DFT results

1. triclinic BaZrNbSe5 (No. 2): r2SCAN (remark: the magnetic order is undecided) maximum atomic magnetic moment μ_max 0.56 Bohr magnetons, μ_0M 0.00 T, absolute value of the spin polarization at E_F 0.00 %, energy of the lowest non-ferromagnetic order relative to the ferromagnetic state -2 meV per magnetic atom
2. CrNb6O4 (P4/mmm): PBEsol (remark: the magnetic order is undecided) maximum atomic magnetic moment μ_max 1.84 Bohr magnetons, μ_0M 0.15 T, absolute value of the spin polarization at E_F 21 %, energy of the lowest non-ferromagnetic order relative to the ferromagnetic state 0.0 meV per magnetic atom
3. hexagonal ErCoGe (No. 186): r2SCAN average volume per atom 17.9 A^3/atom
4. orthorhombic CoVWN4 (No. 46): r2SCAN maximum atomic magnetic moment μ_max 2.08 Bohr magnetons, μ_0M 0.02 T, absolute value of the spin polarization at E_F 45 %
5. triclinic SrW2O7 (No. 2): r2SCAN crystal density 6.68 g/cc, energy relative to competing phases 24 meV/atom, crystal binding energy relative to isolated atoms 6.40 eV per atom
6. ZrCo3Rh4 (I4/mmm): r2SCAN average volume per atom 13.7 A^3/atom
7. tetragonal Ni2B (dinickel boride) (No. 140), plane: (0 0 1), along: 1 0 0: r2SCAN peak shear stress of the perfect crystal on (001) along the a axis 18.8 GPa, shear strain corresponding to the ideal shear strength 30 %
8. trigonal Sb2Te3 (diantimony tritelluride) (No. 164), (0001) facet: r2SCAN+rVV10 surface formation energy 0.15 J/m^2
9. β-tellurium(VI) oxide: DD-r2SCANH with spin-orbit coupling energy by which the lowest direct gap exceeds the band gap with the DD-r2SCANH functional 0.01 eV
10. BaFeGaO4 (Cmc21): r2SCAN shear modulus of elasticity 34 GPa, modulus of elasticity 88 GPa
11. BeGa2SiN4 (P3m1): r2SCAN magnetic moment per atom 0.00 μB per atom
12. triclinic YMg2O2(PO4) (No. 2): r2SCAN+rVV10 average volume per atom 11.0 A^3/atom
13. Ba2SrWO6 (R-3): HSE06 calculated VBM–CBM gap 4.50 eV
14. monoclinic Y2Cr2C3 (No. 12), (001) facet: r2SCAN surface formation energy 1.53 J/m^2
15. HfMo (Pm-3m): r2SCAN magnetic moment per atom 0.00 μB per atom
16. triclinic SbBr3Cl6 (No. 2): optB86b-vdW magnetic moment per atom 0.00 μB per atom
17. Y4FeAs4O (P21/m): r2SCAN+rVV10 crystal density 5.52 g/cc, energy relative to competing phases 57 meV/atom, crystal binding energy relative to isolated atoms 5.57 eV per atom, electronic density of states at the Fermi level N(E_F) 0.14 per eV per atom
18. monoclinic Ti2RuO5 (No. 14): r2SCAN+U maximum atomic magnetic moment μ_max 0.53 Bohr magnetons, μ_0M 0.00 T, absolute value of the spin polarization at E_F 0.00 %, energy of the lowest non-ferromagnetic order relative to the ferromagnetic state -7 meV per magnetic atom
19. tetragonal Ba4Nb4O11 (No. 123): r2SCAN average volume per atom 14.5 A^3/atom
20. K2TiO2S (Cmcm): r2SCAN+rVV10 incompressibility 44 GPa
21. Nb2MnAl5 (P4/nmm), double counting: fixed, bands: r2scan, kelvin: 600: r2SCAN+DMFT at 600 K with a fixed double counting, paramagnetic DMFT-calculated electronic gap of the paramagnet 0.0 eV, maximum persistent local magnetic moment along one axis in the paramagnetic state (DMFT) 2.50 Bohr magnetons, largest instantaneous local magnetic moment along one axis from DMFT 3.05 Bohr magnetons
22. alpha-PbCl2-type manganous fluoride: r2SCAN+U incompressibility 85 GPa [experimental value: MnF2 (P42/mnm): bulk modulus = 88.3 GPa (single crystal, Voigt-Reuss-Hill average of measured single-crystal constants)]
23. MnInO(AsO4) (P21/c): r2SCAN+U+rVV10 maximum atomic magnetic moment μ_max 4.27 Bohr magnetons, μ_0M 0.00 T, energy of the lowest non-ferromagnetic order relative to the ferromagnetic state -10 meV per magnetic atom
24. La3MoS6 (Pnnm): r2SCAN+rVV10 maximum atomic magnetic moment μ_max 1.97 Bohr magnetons, μ_0M 0.00 T, energy of the lowest non-ferromagnetic order relative to the ferromagnetic state -16 meV per magnetic atom
25. tetragonal Nb4BeSi (No. 124), (332) facet: r2SCAN surface formation energy 2.73 J/m^2
26. CsInO2 (Pbca): HSE06 calculated E_g (direct) 3.45 eV
27. Ba2Fe3O7 (R3m): r2SCAN average volume per atom 18.4 A^3/atom
28. monoclinic LiCuMgCrO4 (No. 8): r2SCAN+U formation energy from the elements -2.11 eV per atom
29. rhombohedral Ni2CuSi4 (No. 166): r2SCAN calculated VBM–CBM gap 0.00 eV
30. orthorhombic FePO4 (ferric orthophosphate) (No. 63): r2SCAN+U shear modulus of elasticity 73 GPa, modulus of elasticity 180 GPa
31. hexagonal CaAs (No. 189): r2SCAN+rVV10 shear modulus of elasticity 33 GPa, modulus of elasticity 82 GPa
32. Cu5NbO4 (P-1): r2SCAN formation energy from the elements -1.17 eV per atom